Computed values

formula & space group & system & experiment & theory & remark & result \\
\hline
B₄N₃P & Cm, no. 8 & - & - & r2SCAN meta-GGA & - & enthalpy of formation -0.68 eV atom⁻¹ \\
NiSe & P4/nmm & sheet, 1 layer & - & PBE+D3(BJ) & doubtful & average distance from each atom to its closest neighbor 2.355 angstrom; vertical distance between the top and bottom atoms 3.014 angstrom; lattice parameter along the a axis 3.619 angstrom \\
Ti₃AlO₆ & R3, no. 146 & - & - & BLYP & doubtful: it includes the strain energy of another functional's geometry & enthalpy of formation -3.12 eV atom⁻¹ \\
SnSi2CGe2 & Imm2 & - & - & PET-OMat-S (machine-learned potential) & - & bulk modulus 84 GPa \\
Rb3AuGe4 & Pmmn & - & - & PW91 & doubtful: it includes the strain energy of another functional's geometry & enthalpy of formation -0.27 eV atom⁻¹ \\
Pt₃S₂Se₄ & C2/m, no. 12 & neutral S monovacancy, 27-atom supercell & - & DFT (PBEsol) & - & average outward displacement of the defect's nearest neighbors 0.020 angstrom; largest atomic shift in the host crystal 0.116 angstrom \\
LiMnAsO₄ & I4̄, no. 82 & - & - & PET-OMat-S (machine-learned potential) & - & Voigt–Reuss–Hill shear modulus 17.08 GPa; modulus of elasticity (Hill average) 45.97 GPa; second-order elastic constant C11 67.94 GPa; second-order elastic constant C12 39.23 GPa; second-order elastic constant C13 44.51 GPa; second-order elastic constant C33 56.43 GPa \\
(100) GeC₃ surface & Imm2, no. 44 & t_film = 4.2 Å & - & DFT (PBE) & - & theoretical band gap 0.00 eV \\
SrAl₄ & I4/mmm, no. 139 & - & - & LDA (VWN) & - & average DOS within approximately ±0.4 eV of the Fermi level 0.297 states/eV per atom \\
LiCu₂P₂ & I4/mmm, no. 139 & neutral Cu on the Li site, 25-atom supercell & - & DFT (PBE) & - & average outward displacement of the defect's nearest neighbors 0.014 angstrom; largest atomic shift in the host crystal 0.341 angstrom \\
BaSi & Cmcm, no. 63 & - & formation enthalpy = -100.2 kJ/mol, or -0.5193 eV/atom (powder, Knudsen effusion vapour pressures) & DFT (PBE) & doubtful: it includes the strain energy of another functional's geometry & enthalpy of formation -0.43 eV atom⁻¹ \\
HfZrCN & R3m, no. 160 & Ti on the Zr site, on 1 of 7 sublattice sites & - & vdW-DF-cx & - & average DOS within approximately ±0.4 eV of the Fermi level 0.252 states/eV per atom \\